Benchmark for C7H7N3OS (P-1)

Volume
- measured: 10.38 Å³/atom (100 K, diffraction)
- calculated, r2SCAN+rVV10: 10.05 Å³/atom